DFT results

Formula & Space group & Case & Functional & Remark & Result & experimental value \\
\hline
Na2Ca2AsP & P-4m2 & - & B3PW91 & - & calculated band-gap energy 2.8 eV & - \\
As$_{2}$Sn$_{2}$TiZr & P4mm & - & HSE06 & - & calculated band-gap energy 0.0 eV & - \\
Cl$_{4}$I$_{2}$Rb$_{2}$Se & I4/mmm & - & PBEsol & - & calculated band-gap energy 1.3 eV & - \\
AlCuHf & P$\bar{6}$m2 & - & optB88-vdW & - & density of states within about 0.2 eV of the Fermi energy 0.581 states/eV per atom & - \\
PbSi4C5 & I-4m2 & - & r²SCAN & - & calculated minimum direct band gap 1.188 eV & - \\
Ag$_{6}$BaMg$_{4}$Sr & P6/mmm & - & r²SCAN+SOC & - & density of states within about 0.4 eV of the Fermi energy 0.445 states/eV per atom; SrMg$_{2}$Ag$_{3}$–BaMg$_{2}$Ag$_{3}$ mixing energy (P6/mmm endmembers as reference) -0.961 meV atom⁻¹ & - \\
SrCO3 & R3m & -1% uniaxial strain along [1-100] & PBEsol & - & average volume per atom 13 A^3/atom & unstrained SrCO3 (Pnma): volume = 12.95 Å³/atom (diffraction) \\
AlGaIr$_{2}$ & Fm$\bar{3}$m & - & MS0 & - & density of states within about 0.2 eV of the Fermi energy 0.406 states/eV per atom; mean magnitude of the group velocity on the Fermi surface 3.593 10⁵ m/s & - \\
Cd$_{2}$MgSe$_{4}$Zn & Pm & - & PET-MAD-S 1.6 (machine-learned potential) & - & average volume per atom 27 A^3/atom & - \\
ZrSe & P4/nmm & - & r²SCAN+D3(BJ) & - & average volume per atom 20 A^3/atom & - \\
AgAlCuIr & F$\bar{4}$3m & - & PBEsol & - & elastic stiffness coefficient c$_{44}$ 106.8 GPa; VRH Poisson's ratio 0.414 & - \\
CaSnZn & P4/nmm & - & PET-OMAD-S (machine-learned potential) & - & B$_{0}$ 47 GPa & - \\
Mg$_{2}$NbO$_{6}$Sc & R3 & - & PBEsol & - & static ε$_{r}$ 21 & - \\
O$_{4}$ScTa & C2/c & - & HSE06 & - & minimum first-shell distance around Sc 2.111 Å; distance from Sc to its farthest first-shell neighbor 2.472 Å & - \\
Ag$_{2}$RhTi & I4/mmm & - & HSE06 & - & minimum optical phonon frequency ω$_{min}$ at the Γ point (imaginary modes negative) -81.94 1/cm & - \\
BeCd$_{3}$SeTe$_{3}$ & Pmm2 & - & HSE06 & - & calculated minimum direct band gap 1.764 eV & - \\
KLiBe2As2 & P-3m1 & - & PBEsol & - & Debye temperature from elastic constants 376.8 K & - \\
Bi$_{3}$CdN & Pm$\bar{3}$m & - & PBEsol & - & average volume per atom 24 A^3/atom & - \\
perovskite FeO$_{3}$Sr & - & +4.5% [001] uniaxial strain & PBEsol & without LO-TO splitting & ω$_{max}$(Γ) 555 1/cm & unstrained FeO3Sr (cubic perovskite, Pm-3m): highest zone-centre phonon = 559 cm⁻¹ (300 K, far-infrared ellipsometry) \\
Pt$_{2}$S$_{2}$Se$_{4}$Ti & P3m1 & - & rVV10 & - & density of states within about 0.2 eV of the Fermi energy 0.261 states/eV per atom; modulus of rigidity (Hill average) 25.08 GPa; Hill-averaged Young's modulus 63.41 GPa; elastic stiffness coefficient c$_{11}$ 135.3 GPa; elastic stiffness coefficient c$_{12}$ 44.03 GPa; elastic stiffness coefficient c$_{13}$ 26.76 GPa & - \\
BrF$_{4}$Ge$_{4}$I$_{3}$ & Cm & - & HSE06 & - & calculated band-gap energy 3.3 eV & - \\
AgCl$_{4}$Li$_{3}$ & R3m & - & PET-OMat-S (machine-learned potential) & - & elastic stiffness coefficient c$_{44}$ 7.64 GPa; VRH Poisson's ratio 0.361; isotropic aggregate V$_{P}$ 3.721 km s⁻¹; aggregate shear-wave velocity V$_{S}$ 1.736 km s⁻¹; Debye temperature from elastic constants 206.2 K & - \\
B1 GaP & - & - & PBEsol & - & average volume per atom 16 A^3/atom & GaP (F-43m): volume = 20.24 Å³/atom (diffraction) \\
AlAsB$_{3}$P$_{3}$ & Amm2 & at a pressure of 4.5 GPa & MACE-MPA-0 (machine-learned potential) & without LO-TO splitting & ω$_{max}$(Γ) 566 1/cm & - \\
RbKSn2Sb2 & P4mm, No. 99 & - & MACE-MPA-0 (machine-learned potential) & - & minimum optical phonon frequency ω$_{min}$ at the Γ point (imaginary modes negative) 41.66 1/cm & - \\
A15 V3Au & Pm-3n & +2.4% biaxial strain in the (001) plane & r²SCAN+SOC & - & average volume per atom 15 A^3/atom & unstrained V3Au (Pm-3m): volume = 15.57 Å³/atom (diffraction) \\
In2Ga6Se7S & P3m1 & -0.5% biaxial strain in the (0001) plane & rVV10 & - & average volume per atom 26 A^3/atom & - \\
Ag$_{2}$Au$_{2}$O$_{4}$PbSn & C2 & - & r²SCAN & - & electron effective mass 0.44 m_e & - \\
AgAlIn$_{4}$Se$_{8}$ & P$\bar{4}$2m & - & LDA & doubtful: the gap is so narrow that the bands may be inverted & directionally averaged hole effective mass (harmonic mean) 0.881 m_e & - \\
ScVO4 & Cmcm & - & PBEsol & - & modulus of rigidity (Hill average) 47.40 GPa; Hill-averaged Young's modulus 120.5 GPa; VRH Poisson's ratio 0.271; isotropic aggregate V$_{P}$ 6.634 km s⁻¹; aggregate shear-wave velocity V$_{S}$ 3.719 km s⁻¹ & - \\
Ba2Te2SeS & P1, No. 1 & -2.4% biaxial strain in the (001) plane & HSE06 & doubtful & strain energy E$_{s}$ 7.795 meV atom⁻¹ & - \\
MoRu7 & Cmm2 & - & HSE06 & - & density of states within about 0.2 eV of the Fermi energy 0.575 states/eV per atom & - \\